DFT results

With r2SCAN, we obtain for ZrYBa₂O₆ (C2/m) (+2.25% biaxial strain in the (010) plane) a lattice constant a of 10.76 Å, a lattice constant b of 5.964 Å, a lattice constant c of 6.247 Å, a density of 5.598 g/cm³, a mean distance to the nearest neighbour of 2.265 Å and a shortest distance from Zr to its first shell of neighbours of 2.101 Å.
Calculations on Ga₃Al₃Pd₄ (P2/c) with r2SCAN yield a lattice constant a of 5.187 Å, a lattice constant b of 8.448 Å, a lattice constant c of 7.307 Å, a density of 7.423 g/cm³, a mean distance to the nearest neighbour of 2.529 Å and a β of the conventional cell of 90.01 °.
Calculations on Cd₂Ag₃CuGe₂S₄Se₄ (C2) with HSE06 yield a lattice constant a of 8.221 Å, a lattice constant b of 11.62 Å, a lattice constant c of 8.056 Å, a density of 5.184 g/cm³, a mean distance to the nearest neighbour of 2.379 Å and a β of the conventional cell of 90.29 °.
With HSE06, we obtain for SiO₂ (Cc) (+1.5% biaxial strain in the (001) plane) a lattice constant a of 5.176 Å, a lattice constant b of 8.909 Å, a lattice constant c of 8.387 Å, a density of 2.064 g/cm³, a mean distance to the nearest neighbour of 1.606 Å and a shortest distance from O to its first shell of neighbours of 1.603 Å. As measured, SiO2 (Cc) has a = 18.49, b = 4.991 Å (single crystal, single-crystal X-ray diffraction, on the paper's own axes). As measured, unstrained SiO2 (tridymite (monoclinic), Cc) has a density of 2.27 g/cm³.
Calculations on Ruddlesden–Popper Ru₂Sr₃O₇ (I4/mmm) (+1% biaxial strain in the (110) plane) with r2SCAN yield a lattice constant a of 3.943 Å, a lattice constant c of 20.50 Å, a density of 6.013 g/cm³, a mean distance to the nearest neighbour of 2.130 Å, a shortest distance from Sr to its first shell of neighbours of 2.482 Å and a longest distance from Sr to its first shell of neighbours of 2.822 Å. In experiments on unstrained Ru2Sr3O7 (body-centred tetragonal, n=2 Ruddlesden-Popper, I4/mmm), a = 3.89, c = 20.732 Å (single crystal).
With r²SCAN+D3(BJ), we obtain for Sn₃Hf₂Te₁₀ (P3̄m1) (-1% biaxial strain in the (0001) plane) a lattice constant a of 4.011 Å, a lattice constant c of 34.10 Å, a density of 6.953 g/cm³, a mean distance to the nearest neighbour of 2.909 Å, a shortest distance from Sn to its first shell of neighbours of 2.922 Å and a longest distance from Sn to its first shell of neighbours of 2.927 Å.
Calculations on Al₆NiCu₃Co₂ (Pm) (+4.5% uniaxial strain along [001]) with r2SCAN yield a lattice constant a of 6.563 Å, a lattice constant b of 2.792 Å, a lattice constant c of 8.601 Å, a density of 5.899 g/cm³, a mean distance to the nearest neighbour of 2.472 Å and a shortest distance from Co to its first shell of neighbours of 2.418 Å.
Calculations on C₁₁H₈BrN₃O (P1̄) (at 3 GPa) with HSE06+D3 yield a lattice constant a of 5.606 Å, a lattice constant b of 6.851 Å, a lattice constant c of 12.90 Å, a density of 2.082 g/cm³, a mean distance to the nearest neighbour of 1.175 Å and a shortest distance from Br to its first shell of neighbours of 1.874 Å. In experiments on C11H8BrN3O (P-1), a = 5.84, b = 7.332, c = 13.336 Å (single crystal, 120 K, single-crystal X-ray diffraction, on the paper's own axes).
Calculations on SnSr₂I₆ (R3̄m) (at 1 GPa) with HSE06+D3 yield a lattice constant a of 4.625 Å, a lattice constant c of 61.42 Å, a density of 4.621 g/cm³, a mean distance to the nearest neighbour of 3.224 Å, a shortest distance from I to its first shell of neighbours of 3.188 Å and a longest distance from I to its first shell of neighbours of 3.243 Å.
Calculations on AgScCa₂S₄ (P2/m) with HSE06 yield a lattice constant a of 6.676 Å, a lattice constant b of 3.920 Å, a lattice constant c of 6.845 Å, a density of 3.549 g/cm³, a mean distance to the nearest neighbour of 2.690 Å and a β of the conventional cell of 109.4 °.
Calculations on CaIr2In2 (I4/mmm) (started as Fmmm) with PBEsol yield a lattice constant a of 4.383 Å, a lattice constant c of 11.05 Å, a density of 10.23 g/cm³, a mean distance to the nearest neighbour of 2.702 Å and a shortest distance from Ir to another atom of 2.403 Å.
With r2SCAN, we obtain for Ti₃TaSi₄C₈ (R3m) a lattice constant a of 3.188 Å, a lattice constant c of 64.65 Å, a density of 4.664 g/cm³, a mean distance to the nearest neighbour of 1.938 Å, a shortest distance from Si to its first shell of neighbours of 1.894 Å and a longest distance from Si to its first shell of neighbours of 1.941 Å.
With PBEsol, we obtain for Sr2CaBi2 (Cmc21) (+3% biaxial strain in the (001) plane) a lattice constant a of 5.276 Å, a lattice constant b of 19.55 Å, a lattice constant c of 7.178 Å, a density of 5.682 g/cm³, a mean distance to the nearest neighbour of 3.285 Å and a shortest distance from Bi to its first shell of neighbours of 3.072 Å.
Calculations on TiMnO3 (R3c) (at 7.5 GPa) with r2SCAN yield a lattice constant a of 5.124 Å, a lattice constant c of 13.56 Å, a density of 4.874 g/cm³, a mean distance to the nearest neighbour of 1.905 Å, a shortest distance from O to its first shell of neighbours of 1.867 Å and a longest distance from O to its first shell of neighbours of 2.227 Å. In the lab, TiMnO3 (LiNbO3 structure (TiMnO3-II), R3c) at ambient pressure shows a density of 4.68 g/cm³. In the lab, TiMnO3 (R3c) at ambient pressure shows a = 5.205, c = 13.7 Å.
With r2SCAN, we obtain for Nb2NiPt (P2/m) a lattice constant a of 4.927 Å, a lattice constant b of 2.759 Å, a lattice constant c of 8.960 Å, a density of 11.99 g/cm³, a mean distance to the nearest neighbour of 2.666 Å and a β of the conventional cell of 90.40 °.
With r2SCAN, we obtain for Nb7Sn (I4/mmm) (+2.4% biaxial strain in the (110) plane) a lattice constant a of 4.683 Å, a lattice constant c of 13.76 Å, a density of 8.479 g/cm³, a mean distance to the nearest neighbour of 2.855 Å, a shortest distance from Nb to its first shell of neighbours of 2.819 Å and a longest distance from Nb to its first shell of neighbours of 3.633 Å.